| compound | symmetry | method | average volume per atom [A^3/atom] | lab value |
|---|---|---|---|---|
| Al2 Ir1 | I4/mmm | DFT (r2SCAN) | 14.2 | - |
| NiCu6Zn | P4/mmm | DFT (r2SCAN) | 11.5 | - |
| wurtzite lanthanum nitride | - | DFT (PBE) | 22.1 | LaN (Fm-3m): volume = 18.50 Å³/atom (diffraction) |
| In3 Sr5 | I4/mcm | DFT (PBE) | 40.0 | volume = 39.25 Å³/atom (diffraction) |
| Hf1 O5 Te1 Zr2 | Pmmn | DFT (r2SCAN) | 14.1 | - |
| ZrBrCl | C2/m | r2SCAN+rVV10 | 24.1 | - |
| Al3 Ni1 Pd1 | P3m1 | DFT (r2SCAN) | 14.7 | - |
| Hg7 Mn1 O2 | C2/m | DFT (r2SCAN) | 20.5 | - |
| Mn3AuN | Pm-3m | DFT (r2SCAN) | 13.0 | - |
| Ba3Al4 | I4/mmm | DFT (r2SCAN) | 34.3 | - |
| ordered Mg$_{0.5}$Cd$_{0.5}$Pd | P4/mmm | DFT (r2SCAN) | 16.3 | - |
| Cs7 Rb2 Te10 | P2/m | r2SCAN+rVV10 | 44.0 | - |